According to DFT-LDA, UPd₂Pb₂ in I4/mmm, No. 139 has a density of states within about 0.4 eV of the Fermi level of 2.024 states/eV per atom and a largest spin moment on one atom of 2.559 μB.
According to HSE06 hybrid DFT, MnNi₂Bi₃S₆ in C2/m, No. 12 (remark: doubtful) has an energy of formation of -0.4 eV per atom.
According to r2SCAN meta-GGA, a two-dimensional crystal of TiS₂ (on the lattice of HfS2) has an electron affinity of 5.8 eV.
According to HSE06 hybrid DFT, Ca2BiI in R-3m has a volume of 36 Å³ per atom.
According to r2SCAN meta-GGA, Hg3PbTe4 in Pm-3m has an energy of formation of -0.1 eV per atom.
According to DFT (PBEsol), Sc4IrAu2Zn in R-3m has an energy of formation of -0.8 eV per atom.
At the HSE06 hybrid DFT level, MgGa₂O₄ in Cmce, No. 64 shows a density of 4.954 g/cm³, a mean distance to the nearest neighbour of 1.878 Å, a lattice constant a of 5.646 Å, a lattice constant b of 10.75 Å, a lattice constant c of 5.034 Å and a mean distance from the Ga site to its 8 nearest neighbours of 2.437 Å. In experiments on MgGa2O4 (spinel, Fd-3m), the density is 5.298 g/cm³ (X-ray density).
According to r2SCAN meta-GGA, Al₂InAs₃ in Cmc2₁, No. 36 (-1.5% uniaxial strain along [001]) has an energy relative to the unstrained cell of 2.313 meV/atom and a uniaxial stress, positive in tension of -2.014 GPa.
According to r2SCAN meta-GGA, Au2CuZrTe4 in I-42m (remark: doubtful: the cell is unstable against strain in DFT) has an elastic constant C11 of 48.03 GPa, an elastic constant C12 of 70.30 GPa, an elastic constant C13 of 52.10 GPa, an elastic constant C33 of 57.99 GPa and an elastic constant C44 of -6.71 GPa.
At the SCAN level, ordered Sn₀.₃₇₅Ge₀.₆₂₅ in P4̄3m, No. 215 shows a density of states within about 0.2 eV of the Fermi level of 0.051 states/eV per atom.
According to DFT (PBEsol), YbAu2 in P6/mmm has a density of states within about 0.2 eV of the Fermi level of 0.258 states/eV per atom, a mean Fermi velocity of 9.396 10⁵ m/s, a shear modulus (Hill average) of 18.24 GPa, a Young's modulus (Hill average) of 50.81 GPa, an elastic constant C11 of 160.8 GPa and an elastic constant C12 of 141.5 GPa.
At the DFT (PBEsol) level, ordered FeCo₂Si₁.₅Ge₀.₅ in Pmm2, No. 25 (+1% uniaxial strain along [001]) shows a volume of 12 Å³ per atom.
At the HSE06+D3 level, SO₂Cl₂ in Fdd2, No. 43 (at 4 GPa) shows a longest distance from O to its first shell of neighbours of 1.406 Å and a change in volume of -20.57 %.
According to AM05+SOC, CuSiO₃ in Pmma, No. 51 (-0.8% biaxial strain in the (001) plane) (remark: not the ground state) has a theoretical band gap of 0.2 eV. In experiments on unstrained CuSiO3 (dehydrated dioptase, R-3), the band gap is 3.52 eV (powder, 300 K, UV-VIS reflectance).
According to DFT (PBEsol), CrC in I4₁/amd, No. 141 (remark: doubtful: the cell's symmetry or starting geometry may have kept it from a lower structure) has a net moment of 0.3 μB per atom.
According to HSE06 hybrid DFT, AgAlSe₂O₈ in C2/m, No. 12 (at 6 GPa) has a volume of 12 Å³ per atom.
According to r2SCAN meta-GGA, LaCuAuSn2 in I-4m2 has an energy of formation of -0.5 eV per atom.
According to SevenNet-l3i5 (machine-learned potential), Y₂O in P3̄m1, No. 164 has a bulk modulus of 83 GPa.
At the MACE-MPA-0 (machine-learned potential) level, Ta₅Mn₄Ni in P4/mmm, No. 123 (+2% biaxial strain in the (001) plane) shows an energy relative to the unstrained cell of 12.67 meV/atom and a mean in-plane stress, positive in tension of 6.957 GPa.
At the r2SCAN meta-GGA level, Ba3AsClBr2 in P4/mmm (on the lattice of Sr3AsClBr2) shows a mean distance to the nearest neighbour of 3.085 Å and a mean distance from the Ba site to its 6 nearest neighbours of 3.103 Å.
According to r2SCAN meta-GGA, Be2HgSe3 in Cc has a volume of 21 Å³ per atom.
At the r2SCAN meta-GGA level, KInP₂S₇ in C2, No. 5 (at 0.5 GPa) shows a longest distance from K to its first shell of neighbours of 3.540 Å and a change in volume of -2.897 %.
At the PBEsol+D3 level, SnZn₃S₂Se₂ in Cmm2, No. 35 (remark: doubtful: the gap is so narrow that the bands may be inverted) shows a hole mass (harmonic mean over directions) of 0.626 m_e.
At the HSE06 hybrid DFT level, La₂YIn₃S₆ in C2/m, No. 12 shows a theoretical band gap of 2.0 eV.